Calculations on Pb4CoCuAg2N2 (space group I4/mmm) with r2SCAN (remark: doubtful: two programs disagree under PBEsol) yield a volume of 20.2 Å³/atom. Calculations on La2SnSi3Sb2 (space group Fmmm) with PET-OMat-S (machine-learned potential) yield a shear modulus (Hill average) of 26.63 GPa, a Young's modulus (Hill average) of 69.87 GPa, a highest zone-centre vibration of the computed cell of 195.2 cm⁻¹, a Poisson's ratio (Hill average) of 0.312, a longitudinal speed of sound in a polycrystal of 3.954 km/s and a transverse speed of sound in a polycrystal of 2.067 km/s. Calculations on rhombohedral In1 S2 Y1 (space group R-3m, rhombohedral) with r2SCAN yield a calculated smallest direct gap of 2.303 eV. Calculations on orthorhombic Al1 N3 Sc2 (space group Immm, orthorhombic) with TPSS yield a calculated band gap of 0.56 eV. With PBEsol, we obtain for orthorhombic Be1 Te2 Zn1 (space group Pmc2_1, orthorhombic) a formation energy of -0.36 eV/atom. Calculations on L10 FePt (under 3 GPa) with OFR2 yield a magnetic moment of 1.63 μB/atom. In experiments on FePt (P4/mmm) at ambient pressure, the net moment is 1.7 μB/atom. With HSE06+BSE, we obtain for K2MgH3F (space group Immm) (+2% biaxial strain in the (001) plane) a binding energy of the lowest direct exciton of 0.880 eV, an energy of the lowest bright exciton of 4.095 eV and a refractive index at 589 nm with excitons of 1.876. With optB88-vdW, we obtain for hexagonal Ru3 V1 (space group P6_3/mmc, hexagonal) a formation energy of -0.13 eV/atom. Calculations on tetragonal O4 W1 Zn1 (space group I4_1/a, tetragonal) with PET-OMAD-S (machine-learned potential) yield a volume of 11.0 Å³/atom. When O4 W1 Zn1 (P2/c) is measured, the volume is 11.03 Å³/atom (diffraction). With r2SCAN, we obtain for tetragonal ordered Sc0.25In0.25Al0.5N (space group P-4m2, tetragonal) a lattice constant a of 3.281 Å, a lattice constant c of 9.359 Å, a density of 4.446 g/cm³, a mean distance to the nearest neighbour of 1.971 Å, a shortest distance from In to its first shell of neighbours of 2.142 Å and a longest distance from In to its first shell of neighbours of 2.142 Å. With r2SCAN, we obtain for rhombohedral Ag2 As1 Cl6 K1 (space group R-3, rhombohedral) a lowest optical phonon at the zone centre (negative if imaginary) of 31.47 cm⁻¹, a mean electronic relative permittivity of 3.285, a long-wavelength refractive index (mean over directions) of 1.812 and a birefringence (extraordinary less ordinary index) of -0.292. Calculations on monoclinic Ca1 Cu1 O2 (space group C2/m, monoclinic) (keeping the CaAuO2 lattice) with r2SCAN yield a calculated band gap of 0.58 eV. Measurements on unstrained Ca1 Cu1 O2 (P4/mmm) find a band gap of 1.5 eV. Calculations on Cr2S3Se (space group P3m1) (at 2 GPa) with LDA+U yield a lowest optical phonon at the zone centre (negative if imaginary) of 34.41 cm⁻¹. Calculations on tetragonal As1 B2 P1 (space group I-42d, tetragonal) with PBEsol on HSE06 bands+SOC yield a hole mobility at 300 K (in the basal plane) of 1315 cm²/(V s), a hole mobility at 300 K (along c) of 1300 cm²/(V s), a hole mobility at 300 K (in the strained plane, on average) of 1308 cm²/(V s) and a hole mobility at 300 K (normal to the strained plane) of 1315 cm²/(V s). With PET-OMAD-S (machine-learned potential), we obtain for Cs2Li2MgZnS4 (space group C222) a transverse speed of sound in a polycrystal of 2.376 km/s and an elastic Debye temperature of 273.9 K. Calculations on rhombohedral Al1 C1 O1 Y1 (space group R-3m, rhombohedral) with SevenNet-l3i5+D3(BJ) (machine-learned potential) yield an elastic constant C44 of 93.37 GPa, a Poisson's ratio (Hill average) of 0.259, a longitudinal speed of sound in a polycrystal of 7.986 km/s, a transverse speed of sound in a polycrystal of 4.553 km/s and an elastic Debye temperature of 636.7 K. Calculations on tetragonal Cu1 Mg2 Zr1 (space group P4/mmm, tetragonal) with HSE12 yield a density of states within about 0.2 eV of the Fermi level of 0.578 states/eV per atom and a mean Fermi velocity of 6.006 10⁵ m/s. Calculations on tetragonal Pb1 Si1 Sn2 (space group I-42d, tetragonal) (-1% [110] uniaxial strain) with HSE06 yield an energy relative to the unstrained cell of 0.764 meV/atom and a uniaxial stress, positive in tension of -0.762 GPa. With PBEsol, we obtain for rhombohedral Ca3SiO5 (space group R3m) (-0.5% uniaxial strain along [0001]) a calculated smallest direct gap of 3.256 eV. Calculations on tetragonal Cu1 Te2 Tl1 (space group I-42d, tetragonal) (-0.5% equibiaxial strain in (001)) with r2SCAN yield a lowest optical phonon at the zone centre (negative if imaginary) of 37.71 cm⁻¹. Calculations on Cs2HfBr5I (space group I4mm) (+2% uniaxial strain along [110], other dimensions held) with PET-OMat-S (machine-learned potential) yield an energy relative to the unstrained cell of 0.579 meV/atom and a uniaxial stress, positive in tension of 0.219 GPa. Calculations on tetragonal Mn4 Pd3 Pt1 (space group P4/mmm, tetragonal) with PBEsol (remark: not the ground state) yield a bulk modulus of 160 GPa. With EAM (force field), we obtain for trigonal Co9 Ta2 Ti1 (space group P-3m1, trigonal) a shear modulus (Hill average) of 72.04 GPa, a Young's modulus (Hill average) of 192.4 GPa, a highest zone-centre vibration of the computed cell of 340.6 cm⁻¹, an energy of mixing from TiCo3 and TaCo3 in the Pm-3m structure of -0.545 meV/atom, a Poisson's ratio (Hill average) of 0.335 and a longitudinal speed of sound in a polycrystal of 5.277 km/s. Calculations on ZrTiPd (space group P4/nmm) (+0.8% biaxial strain in the (001) plane) with optPBE-vdW yield a volume of 18.3 Å³/atom.